DFT results

| crystal | space group | measured | functional | remark | result |
|---|---|---|---|---|---|
| TbH<sub>2</sub>Br | R-3m | - | HSE | 4f levels left out | calculated least direct gap 2.69 eV |
| monoclinic Cu<sub>2</sub>SiS<sub>3</sub> | - | band gap = 2.56 eV (powder) | r²SCAN | - | calculated least direct gap 1.62 eV |
| Sr(C<sub>3</sub>HO<sub>4</sub>N<sub>4</sub>)<sub>2</sub>·4H<sub>2</sub>O | C2/c | - | HSE | - | calculated least direct gap 3.02 eV |
| FeSbS | P21/c | - | HSE | - | calculated least direct gap 1.67 eV; calculated band gap with spin-orbit coupling 1.29 eV |
| reidite (ZrSiO<sub>4</sub>) | I4<sub>1</sub>/a | density = 5.16 g/cm³ (reidite, scheelite type); ZrSiO4 (phase not stated): band gap = 6.5 eV (approximate) | HSE | - | calculated least direct gap 6.14 eV; calculated band gap with spin-orbit coupling 6.03 eV; density 5.19 g/cm³; energy above competing phases 78 meV/atom |
| Bi2Mg4O9 | P-3c1 | - | HSE | - | calculated least direct gap 2.84 eV |
| Cs<sub>2</sub>NiAs<sub>2</sub> | Cmcm | - | HSE | - | calculated least direct gap 1.82 eV; calculated band gap with spin-orbit coupling 1.57 eV |
| MgCd4S5 | I-4 | - | HSE | - | calculated least direct gap 2.59 eV |
| chalcopyrite CuGaTe<sub>2</sub> | I-42d | band gap = 1.2 eV, band gap = 1.24 eV (chalcopyrite, direct) | HSE | - | calculated least direct gap 1.39 eV; calculated band gap with spin-orbit coupling 1.14 eV |
| La<sub>2</sub>Sn<sub>2</sub>O<sub>7</sub> | P2<sub>1</sub>/c | La2Sn2O7 (pyrochlore, Fd-3m): band gap = 4.3 eV | HSE | - | calculated least direct gap 3.64 eV |
| AgMgGaSe3 | I-42d | - | HSE | - | calculated least direct gap 2.01 eV |
| Sr<sub>2</sub>VO(PO<sub>4</sub>)<sub>2</sub> | Cc | - | HSE | - | calculated least direct gap 3.02 eV |
| WCdMg₂O₆ | No. 2 | - | HSE | - | calculated least direct gap 4.20 eV; calculated band gap with spin-orbit coupling 4.10 eV; density 6.14 g/cm³; energy above competing phases 47 meV/atom |
| RuGe | P2<sub>1</sub>3 | band gap = 0.15 eV (B20 cubic, ceramic, electrical resistivity) | HSE06+D3 | - | calculated least direct gap 0.72 eV; calculated band gap with spin-orbit coupling 0.53 eV; density 10.66 g/cm³; energy above competing phases -68 meV/atom |
| Er<sub>2</sub>TeO<sub>6</sub> | P4<sub>2</sub>/mnm | - | HSE | 4f levels left out | calculated least direct gap 4.80 eV |
| rock-salt PbPo | - | - | HSE | - | calculated least direct gap 0.70 eV; calculated band gap with spin-orbit coupling 0.00 eV |
| La<sub>2</sub>ScGaO<sub>6</sub> | P2<sub>1</sub>/c | - | HSE | - | calculated least direct gap 6.15 eV |
| InGeSe3 | P-31m | - | HSE | - | calculated least direct gap 1.72 eV; calculated band gap with spin-orbit coupling 1.19 eV |
| Cu2Ga2Se3S | C2 | CuGaS0.5Se1.5 (alloy, I-42d): band gap = 1.87 eV (experimental value quoted from Samanta) | HSE | - | calculated least direct gap 1.54 eV |
| ordered Ca<sub>2</sub>Ge<sub>0.5</sub>Si<sub>0.5</sub>O<sub>4</sub> | F-43m | - | HSE | - | calculated least direct gap 4.32 eV; density 3.68 g/cm³; energy above competing phases 212 meV/atom |
| SnS<sub>2</sub> | Fd-3m | SnS2 (CdI2 type (C6), P-3m1): smallest direct gap = 2.88 eV (direct transition, optical absorption) | HSE | - | calculated least direct gap 2.20 eV |
| Sr<sub>3</sub>Sc<sub>2</sub>O<sub>6</sub> | I4/mmm | - | HSE | - | calculated least direct gap 4.06 eV; calculated band gap with spin-orbit coupling 4.06 eV |
| Pb<sub>4</sub>Hf<sub>3</sub>TeO<sub>13</sub> | R3m | - | HSE | - | calculated least direct gap 3.29 eV; density 9.20 g/cm³; energy above competing phases -10 meV/atom |
| Bi<sub>3</sub>AlO<sub>6</sub> | Cmc2<sub>1</sub> | - | HSE | - | calculated least direct gap 3.76 eV |
| ordered Ge<sub>0.125</sub>Si<sub>0.875</sub> | R3m | - | HSE | - | calculated least direct gap 1.99 eV; calculated band gap with spin-orbit coupling 1.04 eV; density 2.74 g/cm³; energy above competing phases 7 meV/atom |
| CaI<sub>2</sub> | P-3m1 | - | HSE | - | calculated least direct gap 5.21 eV |
| ordered Hg<sub>0.25</sub>Cd<sub>0.75</sub>Te | I-42m | Hg0.25Cd0.75Te (alloy, F-43m): optical gap = 1.15 eV (film, electrodeposited as x = 0.72, annealed at 300 C with Hg loss, optical absorption), optical gap = 1.03 eV (film, electrodeposited, annealed at 300 C, optical absorption) | HSE06+D3 | - | calculated least direct gap 1.26 eV; calculated band gap with spin-orbit coupling 0.96 eV; density 6.50 g/cm³; energy above competing phases 5 meV/atom |
| cubic Pb<sub>2</sub>MgWO<sub>6</sub> | - | Pb2MgWO6 (C2221): density = 9190 kg/m³ | HSE | - | calculated least direct gap 3.84 eV; calculated band gap with spin-orbit coupling 3.43 eV; density 9.44 g/cm³; energy above competing phases 44 meV/atom |
| KAg<sub>2</sub>PS<sub>4</sub> | I-42m | - | HSE | - | calculated least direct gap 2.62 eV |
| ordered Mg<sub>0.75</sub>Cd<sub>0.25</sub>S | P-43m | - | HSE | - | calculated least direct gap 3.81 eV |
| Pb<sub>2</sub>MgO<sub>5</sub> | Cmcm | - | HSE | - | calculated least direct gap 1.88 eV; calculated band gap with spin-orbit coupling 1.56 eV; density 7.50 g/cm³; energy above competing phases 36 meV/atom |
| CdInSbTe | Pmn2<sub>1</sub> | - | HSE06+D3 | - | calculated least direct gap 1.04 eV; density 5.92 g/cm³ |